Simulation summary

L12 Mn3Ge, -2% biaxial strain in the (001) plane by r²SCAN (remark: without LO-TO splitting) → highest zone-center phonon 281 cm⁻¹
L21 TaFe2Ga by r²SCAN (remark: without LO-TO splitting) → highest zone-center phonon 303 cm⁻¹
tetragonal LiCo2P2 (#139) by PBEsol (remark: without LO-TO splitting) → highest zone-center phonon 507 cm⁻¹
tetragonal CsKPdH2 (#107) by PBEsol (remark: without LO-TO splitting) → highest zone-center phonon 1716 cm⁻¹
orthorhombic Ca3SSe2 (#71) by PBEsol (remark: without LO-TO splitting) → highest zone-center phonon 229 cm⁻¹
RuIr (P4/mmm) by PET-OMAD-S (machine-learned potential) (remark: without LO-TO splitting) → highest zone-center phonon 167 cm⁻¹
rhombohedral Bi3GaSe6 (#160), on the lattice of Bi3InSe6 by rVV10 (remark: without LO-TO splitting) → highest zone-center phonon 180 cm⁻¹
tetragonal Nb2Se (#129) by r²SCAN+D3(BJ) (remark: without LO-TO splitting) → highest zone-center phonon 266 cm⁻¹
tetragonal Co2Ni4In2BC (#139), on the lattice of Ir2Ni4In2BC by SevenNet-l3i5 (machine-learned potential) (remark: without LO-TO splitting) → highest zone-center phonon 604 cm⁻¹
monoclinic CaC2N2Se2 (#15), +3.6% uniaxial strain along [010] by PET-OMat-S (machine-learned potential) (remark: without LO-TO splitting) → highest zone-center phonon 2056 cm⁻¹
tetragonal WCo2Cu (#139) by r²SCAN (remark: without LO-TO splitting) → highest zone-center phonon 265 cm⁻¹
monoclinic Li2SnMg2Te4 (#12) by r²SCAN (remark: without LO-TO splitting) → highest zone-center phonon 305 cm⁻¹
monoclinic CdSbP (#5), +1.5% uniaxial strain along [100] by r²SCAN (remark: without LO-TO splitting) → highest zone-center phonon 418 cm⁻¹
tetragonal Au3PSe4 (#121) by SevenNet-0 (machine-learned potential) (remark: without LO-TO splitting) → highest zone-center phonon 267 cm⁻¹
triclinic Sc4La3BiO12 (#1) by r²SCAN (remark: without LO-TO splitting) → highest zone-center phonon 694 cm⁻¹
ZrGe (Cmcm), -3% biaxial strain in the (001) plane by r²SCAN (remark: without LO-TO splitting) → highest zone-center phonon 266 cm⁻¹
Ge4SnSSe4 (R3m) by r²SCAN (remark: doubtful: it relaxed to a cell whose proportions differ from the given one's by over 8%; without LO-TO splitting) → highest zone-center phonon 258 cm⁻¹
alpha-N (#205) by HSE06+D3 (remark: without LO-TO splitting) → highest zone-center phonon 2557 cm⁻¹; vs measured: highest zone-centre phonon 2328 cm⁻¹ (Raman)
NbTaAl2 (Cmmm) by PBEsol (remark: without LO-TO splitting) → highest zone-center phonon 336 cm⁻¹
Nb2Pt (P4/nmm) by HSEsol (remark: without LO-TO splitting) → highest zone-center phonon 261 cm⁻¹
LuZnPO (R-3m) by r²SCAN (remark: without LO-TO splitting) → highest zone-center phonon 491 cm⁻¹
tetragonal Mn4Pd3Ni (#123) by PBEsol (remark: without LO-TO splitting) → highest zone-center phonon 251 cm⁻¹
cubic ScPt2Pb (#225) by r²SCAN (remark: without LO-TO splitting) → highest zone-center phonon 172 cm⁻¹
orthorhombic Ti3Pt2PdIn2Al (#38) by PBEsol (remark: without LO-TO splitting) → highest zone-center phonon 350 cm⁻¹